DFT results

formula; symmetry; functional; remark; result; experimental value
Sc2TiO2S2; P63/mmc; DFT (r2SCAN); -; net spin moment 0.0 μ_B/atom; -
Co2Sr2O5; Cmmm, no. 65; hybrid DFT (HSE06); -; "highest magnetic moment on any atom 2.87 μB; magnetization 0.00 T; ferromagnetic stabilization energy relative to the lowest competing magnetic order -362 meV per magnetic atom"; SrCoO2.5 (Ima2): ordered moment 3.12 μB (for Co, give or take 0.13, the larger of two, on the octahedral site, at 10 K, by neutron diffraction, on a powder)
LiMnP; P4222; DFT (r2SCAN); -; "largest altermagnetic splitting between spin-up and spin-down bands 0.29 eV; average altermagnetic (AM) splitting of opposite-spin bands 0.051 eV; energy of the lowest non-altermagnetic order relative to the lowest altermagnetic order 34.8 meV per magnetic atom"; -
LiCaBi; Pnma; r2SCANh; -; net spin moment 0.0 μ_B/atom; -
K2NaAlF6; Fm-3m; r2SCAN0; -; net spin moment 0.0 μ_B/atom; -
MnAgF4; P2_1/c, no. 14; r2SCAN+rVV10; -; ΔHf -2.3 eV/atom; -
WMn5Te8; C2, no. 5; r2SCAN+rVV10; -; "density ρ 5.55 g/cm3; energy relative to competing phases 248 meV per atom; cohesive energy Ec 3.45 eV/atom; density of states at the Fermi level 0.23 per eV per atom"; -
RhFeSr2O6; I4/m, no. 87; DFT (r2SCAN); the magnetic order is undecided; net spin moment 0.7 μ_B/atom; -